Q: What does optB88-vdW give for ZrHf3C4 (space group Pmmm)?
A: The electronic density of states near the Fermi level (within about 0.2 eV) is 0.138 states/eV per atom.

Q: What does optB88-vdW give for TiMoZnAl (space group Pmmm, no. 47) (with the lattice vectors of TiMoAuAl)?
A: The electronic density of states near the Fermi level (within about 0.2 eV) is 0.552 states/eV per atom and the average Fermi velocity is 4.086 10⁵ m/s.

Q: What does LDA give for lead dibromide (space group P3m1, no. 156)?
A: The minimum optical phonon frequency ω_min at the Γ point (imaginary modes negative) is 22.73 cm⁻¹.

Q: What does r²SCAN give for Ba₂As (space group I4/mmm, no. 139)?
A: The electronic density of states near the Fermi level (within about 0.4 eV) is 0.553 states/eV per atom.

Task: estimate the HSE result for Ga₂S₂Te (space group I4₁md, no. 109) (+3% [100] uniaxial strain).
Answer: calculated band gap 3.0 eV

Task: estimate the GGA-PBEsol result for LaBS₃ (space group C2/m, no. 12).
Answer: minimum optical phonon frequency ω_min at the Γ point (imaginary modes negative) 73.23 cm⁻¹, average ε∞ 8.050 and directionally averaged long-wavelength refractive index 2.837

Q: What does GGA-PBEsol give for Hf₂ZrNbN₄ (space group Pmmm, no. 47)?
A: The atomic volume is 11 Å³/atom.

Task: estimate the r²SCAN result for MgZn3Te4 (space group P3m1) (remark: without LO-TO splitting).
Answer: ω_max(Γ) 282 cm⁻¹

Q: What does r²SCAN give for diyttrium carbide electride (space group R3̄m, no. 166) (+1.6% (0001) biaxial strain)?
A: The strain along the (0001) plane normal is -0.618 %.

Q: What does SCAN give for Sr₂RhZn (space group Amm2, no. 38)?
A: The calculated band gap is 0.0 eV.

Task: estimate the r²SCAN result for WN2 (space group P-6m2) (-2.4% biaxial strain in the (10-10) plane).
Answer: ε(0) 13

Task: estimate the HSE12s+SOC result for CaCuNiP2 (space group I-4m2).
Answer: atomic volume 15 Å³/atom

Task: estimate the r²SCAN result for ZrZnAg (space group P4/nmm, no. 129).
Answer: theoretical density 8.069 g/cc, average nearest-neighbour interatomic distance 2.773 Å, lattice constant a 3.135 Å, lattice parameter c 11.07 Å and average of the 14 shortest interatomic distances from the Zn site 3.049 Å

Q: What does r²SCAN give for Cs₂Sn₂Br₄ClI (space group Amm2, no. 38)?
A: The formation energy per atom is -1.5 eV/atom.

Q: What does SOGGA give for wurtzite-derived Zn₂PN₃?
A: The atomic volume is 10 Å³/atom.

Q: What does r²SCAN give for NiCuSn₄ (space group P4/mmm, no. 123) (+2.4% shear deformation between [110] and [001])?
A: The electronic density of states near the Fermi level (within about 0.2 eV) is 0.349 states/eV per atom, the strain-induced change in total energy is 0.922 meV per atom and the stress in shear is 0.582 GPa.

Task: estimate the r²SCAN result for Ba2CoO3 (space group Immm).
Answer: electronic density of states near the Fermi level (within about 0.2 eV) 0.319 states/eV per atom and spin polarization P close to the Fermi level -68.81 %

Task: estimate the r²SCAN result for Ta2W2Co (space group I4/mmm) (remark: not the ground state).
Answer: theoretical density 16.55 g/cc, average nearest-neighbour interatomic distance 2.702 Å, lattice constant a 3.166 Å, lattice parameter c 15.78 Å and average of the 8 shortest interatomic distances from the Co site 2.694 Å

Task: estimate the r²SCAN-L result for VCuGa2 (space group P4/mmm).
Answer: calculated band gap 0.0 eV

Q: What does evGW0@r²SCAN give for Na₃In₃SeS₅ (space group P31m, no. 157) (at a pressure of 0.5 GPa)?
A: The calculated minimum direct band gap is 3.289 eV.

Task: estimate the GGA-PBEsol result for NiAs-type IrSb (+3.6% [11̄00] uniaxial strain).
Answer: lattice constant a 4.104 Å, lattice parameter c 5.502 Å, theoretical density 13.39 g/cc, average nearest-neighbour interatomic distance 2.706 Å, minimum first-shell coordination distance d_min of Ir 2.706 Å and maximum distance from Ir to its first-shell neighbors 2.751 Å
As measured, unstrained IrSb (P63/mmc) has a = 3.978, c = 5.521 Å.

Q: What does GGA-PBEsol give for TiCu₃ (space group P4/mmm, no. 123)?
A: The Debye temperature ΘD from the average sound velocity is 346.5 K.

Q: What does HSE give for CaMn₂NAs (space group Cmcm, no. 63) (remark: doubtful: it relaxed to a cell whose proportions differ from the given one's by over 8%)?
A: The magnetization M is 0.0 Bohr magnetons per atom.

Q: What does HISS give for 3R-YCuO₂ (-1% [112̄0] uniaxial strain)?
A: The calculated band gap is 4.5 eV.
Experimentally, unstrained YCuO2 (phase not stated) has an optical gap of 3.5 eV.